Computed values

At the DFT (LDA) level, tetragonal NbPd14Ag [P4/mmm] shows a DOS within ~0.4 eV of EF of 1.140 states/eV per atom. At the SevenNet-l3i5 (machine-learned potential) level, orthorhombic Mg3In2Ga [Cmmm] (remark: without LO-TO splitting) shows a maximum zone-center phonon frequency (no LO-TO splitting) of 197 cm⁻¹. According to DFT (PBEsol), the point defect v_Bi^{0} in trigonal InSnBi [P3m1] (27-atom cell) has a DOS within ~0.4 eV of EF of 0.544 states/eV per atom. At the r2SCAN+SOC level, rhombohedral CuGePS [R3m] (remark: doubtful: the gap is so narrow that the bands may be crossed or inverted) shows a computed band gap Eg of 0.03 eV. According to DFT (LDA), the point defect v_Y^{0} (next to 5 Al, 6 Y and 4 Zn) in orthorhombic Y3Zn2Al3 [Cmcm] (48-atom cell, from the pure elements) (remark: doubtful: it includes the strain energy of another functional's geometry) has an energy of formation of 3.02 eV. At the SevenNet-l3i5 (machine-learned potential) level, tetragonal Mn2Pt10AsP [I4/mmm] shows a volume per atom of 15.7 Å3/atom. According to SevenNet-l3i5 (machine-learned potential), the point defect Ge_Si in gittinsite (CaZrSi2O7) (1 in 6) has a ΔE_sub of 3.45 eV. According to hybrid DFT (HSE06), monoclinic CsAg3Te2 [C2/m] has a lattice parameter a of 10.75 angstrom, a cell parameter along the b axis of 6.201 angstrom, a cell length c of 7.436 angstrom, a crystal density of 4.769 g cm⁻³, an average nearest-neighbor distance of 2.888 angstrom and a mean interatomic distance between cesium and its 6 nearest neighbouring atoms of 3.981 angstrom. Experimentally, BaTiO3 (P4mm) has a formation enthalpy of -1660 kJ/mol (298 K, Barin's thermochemical tables). According to AM05, orthorhombic barium titanate [C2221] (remark: doubtful: it includes the strain energy of another functional's geometry) has an E_f of -3.24 eV atom⁻¹. At the optB88-vdW level, rhombohedral PtTe [R-3m] shows a DOS within ~0.4 eV of EF of 0.459 states/eV per atom. At the DFT (r2SCAN) level, the orthorhombic NiHfAs2(001) surface [Pnma] (6.5 Å film) shows a DOS within ~0.2 eV of EF of 0.562 states/eV per atom. According to DFT (LDA), the tetragonal aluminum antimonide(100) surface [P42/mnm] (11.2 Å film) (remark: doubtful: it includes the strain energy of another functional's geometry) has a surface energy σ of 0.45 J m⁻². According to DFT (PBEsol), Nb5Ir4Pd [P4/mmm] has a B0 of 263 GPa. At the DFT (r2SCAN) level, the (001) surface of Pd2B [Pnnm] (6.2 Å film) shows a vacuum work function of 4.90 eV. According to SevenNet-l3i5+D3(BJ) (machine-learned potential), hexagonal MgZrSe2 [P63/mmc] (remark: without LO-TO splitting) has a maximum zone-center phonon frequency (no LO-TO splitting) of 279 cm⁻¹. At the hybrid DFT (HSE06) level, the (10-10) surface of TaAs [P63/mmc] (11.6 Å film) shows a vacuum work function of 4.43 eV. When As (grey, R-3m) is measured, the density is 5.727 g/cm³ (298 K). According to r2SCAN+D3(BJ), orthorhombic arsenic [Imma] has a lattice parameter a of 3.682 angstrom, a cell parameter along the b axis of 5.465 angstrom, a cell length c of 4.219 angstrom, a crystal density of 5.863 g cm⁻³, an average nearest-neighbor distance of 2.470 angstrom and a mean interatomic distance between arsenic and its 6 nearest neighbouring atoms of 2.801 angstrom. According to DFT (r2SCAN), monoclinic cobalt antimony sulfide [P21/c] has an E_f of -0.38 eV atom⁻¹. According to hybrid DFT (HSE06), a (110) film of Sn (about 8 Å thick, with Ge for the outermost Sn) (remark: doubtful) has a DOS within ~0.2 eV of EF of 0.384 states/eV per atom. According to r2SCAN+SOC, a neutral Ir vacancy (11-fold site) in Mg2Ta2Ir3 [R-3m] (28-atom cell) has a DOS within ~0.4 eV of EF of 0.392 states/eV per atom. According to DFT (PBEsol), BaLu2NiO5 [Immm] (remark: doubtful) has an E_f of -2.77 eV atom⁻¹. At the SevenNet-0 (machine-learned potential) level, the tetragonal silver zinc phosphate(100) surface [I-4] (7.7 Å film) shows a surface energy σ of 0.48 J m⁻². According to hybrid DFT (HSE06), monoclinic MgAu6Zn5 [C2/m] has a DOS within ~0.4 eV of EF of 0.206 states/eV per atom. At the rev-vdW-DF2 level, the point defect Al_Ge (site 1 of 5) in monoclinic VMo3Ge5Si3 [Pm] (1 in 10) (remark: doubtful: it includes the strain energy of another functional's geometry) shows a ΔE_sub of 0.01 eV. According to DFT (LDA), a neutral In vacancy in Fr2AgInCl6 [Fm-3m] (40-atom cell) (remark: doubtful: the moment doesn't fit the electron count, so bands are partly filled on this k-mesh) has a total spin moment per cell of 1.634 μB and a highest spin moment of any atom of 0.176 μB. According to r2SCAN+rVV10, the point defect Se_S (next to 1 Cr and 2 Sb) in triclinic Sb2CrS6 [P-1] (1 in 24) (remark: doubtful: it includes the strain energy of another functional's geometry) has a ΔE_sub of 0.24 eV. According to DFT (r2SCAN), tetragonal ZrNi5As [P4/mmm] has a DOS within ~0.4 eV of EF of 0.418 states/eV per atom. At the r2SCAN+SOC level, tetragonal TaIr [P4/mmm] shows a DOS within ~0.4 eV of EF of 0.746 states/eV per atom. At the DFT (r2SCAN) level, the point defect In_Al in rhombohedral lanthanum aluminate [R-3c] (1 in 8) (remark: doubtful) shows a ΔE_sub of 5.20 eV. At the PBEsol+DMFT level, HfZrRu2Co8 [P-4m2] shows a maximum PM-phase persistent d-shell moment of 0.616 μB, a largest unscreened (instantaneous) d-shell local moment of 1.571 μB and a quasiparticle mass enhancement of 1.818. According to hybrid DFT (HSE06), the orthorhombic copper indium telluride(100) surface [Pmn21] (11.0 Å film) (remark: doubtful: it includes the strain energy of another functional's geometry) has a surface energy σ of 0.26 J m⁻². At the r2SCAN+SOC level, the (11-20) surface of HfPo [P63/mmc] (7.4 Å film) (remark: doubtful: it includes the strain energy of another functional's geometry) shows a surface energy σ of 0.52 J m⁻².